When trigonal GaInN₂ (P3m1, No. 156) is calculated with DFT-PBEsol, the ρ_calc is 6.586 g cm⁻³, the average distance from each atom to its closest neighbor is 1.993 angstrom, the a-axis lattice constant is 3.354 angstrom, the lattice parameter c is 5.501 angstrom and the average Ga-site bond length (4 nearest neighbors) is 1.998 angstrom.

We ran DFT-PBEsol on β-titanium and found that its ρ_calc is 4.811 g cm⁻³, its average distance from each atom to its closest neighbor is 2.779 angstrom, its a-axis lattice constant is 3.209 angstrom and its shortest Ti nearest-neighbor distance is 2.779 angstrom. In experiments on it, the density is 4.32 g/cm³ (β, high-temperature phase, measurement temperature unclear) and a = 3.306 Å (β, bcc, high-temperature phase, above 880 °C).

We ran DFT-PBEsol on Cs3BrCl2 (P-3m1) and found that its ρ_calc is 4.303 g cm⁻³, its average distance from each atom to its closest neighbor is 3.540 angstrom, its a-axis lattice constant is 5.841 angstrom, its lattice parameter c is 7.179 angstrom, its mean nearest-neighbour (NN) distance of chlorine for a coordination number of 8 is 3.573 angstrom and its mean nearest-neighbour (NN) distance of bromine for a coordination number of 8 is 3.598 angstrom.

We ran DFT-PBEsol on cubic Ir₆NbTa (Fm3̄m, No. 225) and found that its ρ_calc is 20.23 g cm⁻³, its average distance from each atom to its closest neighbor is 2.746 angstrom, its a-axis lattice constant is 7.768 angstrom, its mean nearest-neighbour (NN) distance of tantalum for a coordination number of 12 is 2.746 angstrom and its mean nearest-neighbour (NN) distance of niobium for a coordination number of 12 is 2.746 angstrom.

We ran DFT-PBEsol on spinel Al₂HgS₄ and found that its ρ_calc is 4.686 g cm⁻³, its average distance from each atom to its closest neighbor is 2.435 angstrom, its a-axis lattice constant is 10.28 angstrom and its average Hg-site bond length (4 nearest neighbors) is 2.490 angstrom. Experiment gives Al2HgS4 (Fd-3m) a density of 4.68 g/cm³ (spinel, metastable high-pressure phase, X-ray density) and a = 10.28 Å (spinel, metastable high-pressure phase).

We ran DFT-PBEsol on AuIn2 (Fm-3m) (+1% uniaxial strain along [110]) and found that its ρ_calc is 10.12 g cm⁻³, its average distance from each atom to its closest neighbor is 2.827 angstrom, its shortest In–neighbor distance in the first coordination shell is 2.827 angstrom, its distance from In to its farthest first-shell neighbor is 2.839 angstrom and its mean lateral strain ε_lat is -0.318 %. When unstrained AuIn2 (Fm-3m) is measured, the density is 10.3 g/cm³.

We ran DFT-PBEsol on tetragonal NbRuSi₂ (I4̄m2, No. 119) and found that its ρ_calc is 7.401 g cm⁻³, its average distance from each atom to its closest neighbor is 2.570 angstrom, its a-axis lattice constant is 3.635 angstrom, its lattice parameter c is 8.496 angstrom and its average Si-site bond length (12 nearest neighbors) is 2.720 angstrom.

We ran DFT-PBEsol on CdHgSe2 (R3m) and found that its ρ_calc is 6.829 g cm⁻³, its average distance from each atom to its closest neighbor is 2.646 angstrom, its a-axis lattice constant is 4.331 angstrom, its lattice parameter c is 21.15 angstrom and its average Hg-site bond length (4 nearest neighbors) is 2.657 angstrom.

We ran DFT-PBEsol on TiPd2 (I4/mmm) and found that its ρ_calc is 9.690 g cm⁻³, its average distance from each atom to its closest neighbor is 2.652 angstrom, its a-axis lattice constant is 3.225 angstrom, its lattice parameter c is 8.590 angstrom and its average Pd-site bond length (8 nearest neighbors) is 2.706 angstrom. As measured, it has a = 3.24, c = 8.48 Å (MoSi2 type).

We ran DFT-PBEsol on ZrNi2Al (Fm-3m) and found that its ρ_calc is 7.043 g cm⁻³, its average distance from each atom to its closest neighbor is 2.623 angstrom, its a-axis lattice constant is 6.057 angstrom and its average Al-site bond length (8 nearest neighbors) is 2.623 angstrom. Experimentally, ZrNi2Al (Fm-3m) has a = 6.123 Å (Cu2MnAl type).

We ran DFT-PBEsol on tetragonal AlGaHgS₄ (I4̄, No. 82) and found that its ρ_calc is 4.561 g cm⁻³, its average distance from each atom to its closest neighbor is 2.308 angstrom, its a-axis lattice constant is 5.521 angstrom, its lattice parameter c is 10.16 angstrom, its mean nearest-neighbour (NN) distance of gallium for a coordination number of 4 is 2.284 angstrom and its mean nearest-neighbour (NN) distance of aluminum for a coordination number of 4 is 2.266 angstrom.

We ran DFT-PBEsol on cubic LuN₂ (Fm3̄m, No. 225) and found that its ρ_calc is 9.111 g cm⁻³, its average distance from each atom to its closest neighbor is 2.290 angstrom, its a-axis lattice constant is 5.289 angstrom and its average N-site bond length (4 nearest neighbors) is 2.290 angstrom.

We ran DFT-PBEsol on rhombohedral GaN₂Sc (R3̄m, No. 166) and found that its ρ_calc is 5.749 g cm⁻³, its average distance from each atom to its closest neighbor is 2.163 angstrom, its a-axis lattice constant is 3.109 angstrom, its lattice parameter c is 14.77 angstrom and its average Ga-site bond length (6 nearest neighbors) is 2.150 angstrom.

When rhombohedral AsISr₂ (R3̄m, No. 166) is calculated with DFT-PBEsol, the ρ_calc is 4.500 g cm⁻³, the average distance from each atom to its closest neighbor is 3.168 angstrom, the a-axis lattice constant is 4.559 angstrom, the lattice parameter c is 23.19 angstrom and the average As-site bond length (6 nearest neighbors) is 3.055 angstrom.

We ran DFT-PBEsol on orthorhombic GaN₃Sc₂ (Immm, No. 71) and found that its ρ_calc is 5.247 g cm⁻³, its average distance from each atom to its closest neighbor is 2.168 angstrom, its a-axis lattice constant is 3.108 angstrom, its unit-cell parameter b is 4.459 angstrom, its lattice parameter c is 9.210 angstrom and its average Ga-site bond length (6 nearest neighbors) is 2.181 angstrom.

We ran DFT-PBEsol on rock-salt zirconium(III) nitride and found that its ρ_calc is 7.397 g cm⁻³, its average distance from each atom to its closest neighbor is 2.277 angstrom, its a-axis lattice constant is 4.555 angstrom and its average N-site bond length (6 nearest neighbors) is 2.277 angstrom. In the lab, it shows a density of 7.349 g/cm³ (NaCl type, X-ray density) and a = 4.585 Å (fcc metal lattice, 298 K).

When cubic Cl₃FLi₄ (Pm3̄m, No. 221) is calculated with DFT-PBEsol, the ρ_calc is 2.186 g cm⁻³, the average distance from each atom to its closest neighbor is 2.441 angstrom, the a-axis lattice constant is 4.882 angstrom, the mean nearest-neighbour (NN) distance of chlorine for a coordination number of 6 is 2.441 angstrom and the mean nearest-neighbour (NN) distance of fluorine for a coordination number of 6 is 2.441 angstrom.

We ran DFT-PBEsol on trigonal CHf₂N₂W (P3m1, No. 156) and found that its ρ_calc is 14.31 g cm⁻³, its average distance from each atom to its closest neighbor is 2.216 angstrom, its a-axis lattice constant is 2.997 angstrom, its lattice parameter c is 8.663 angstrom and its average Hf-site bond length (6 nearest neighbors) is 2.291 angstrom.

We ran DFT-PBEsol on TiNbMo2 (Fm-3m) and found that its ρ_calc is 8.747 g cm⁻³, its average distance from each atom to its closest neighbor is 2.737 angstrom, its a-axis lattice constant is 6.322 angstrom and its average Ti-site bond length (8 nearest neighbors) is 2.737 angstrom.

We ran DFT-PBEsol on tetragonal AgSb₂Y (P4/nmm, No. 129) and found that its ρ_calc is 7.785 g cm⁻³, its average distance from each atom to its closest neighbor is 2.963 angstrom, its a-axis lattice constant is 4.272 angstrom, its lattice parameter c is 10.29 angstrom and its average Y-site bond length (12 nearest neighbors) is 3.273 angstrom. Measurements on AgSb2Y (P4/nmm) find a = 4.276, c = 10.48 Å (polycrystal, quoted from Sologub et al.).

We ran DFT-PBEsol on antifluorite Li2S (Fm-3m) (-1.5% biaxial strain in the (110) plane) and found that its ρ_calc is 1.731 g cm⁻³ and its out-of-plane strain normal to (110) is 0.692 %. Measurements on unstrained Li2S (Fm-3m) find a density of 1.66 g/cm³ (given as specific gravity).

When sulvanite Cu3NbSe4 (P-43m) is calculated with DFT-PBEsol, the ρ_calc is 5.683 g cm⁻³, the average distance from each atom to its closest neighbor is 2.432 angstrom, the a-axis lattice constant is 5.595 angstrom and the average Se-site bond length (4 nearest neighbors) is 2.434 angstrom. As measured, it has a = 5.654 Å (powder).

We ran DFT-PBEsol on hexagonal wolfram (W) (P6/mmm, No. 191) and found that its ρ_calc is 18.99 g cm⁻³, its average distance from each atom to its closest neighbor is 2.577 angstrom, its a-axis lattice constant is 4.649 angstrom, its lattice parameter c is 2.577 angstrom and its average first-shell bond length around the W site is 2.862 angstrom. Measurements on W (Im-3m) find a density of 19.3 g/cm³ (bulk).

We ran DFT-PBEsol on trigonal AlGaN₃Sc (P3m1, No. 156) and found that its ρ_calc is 5.266 g cm⁻³, its average distance from each atom to its closest neighbor is 2.106 angstrom, its a-axis lattice constant is 3.023 angstrom, its lattice parameter c is 7.320 angstrom and its average Al-site bond length (6 nearest neighbors) is 2.080 angstrom.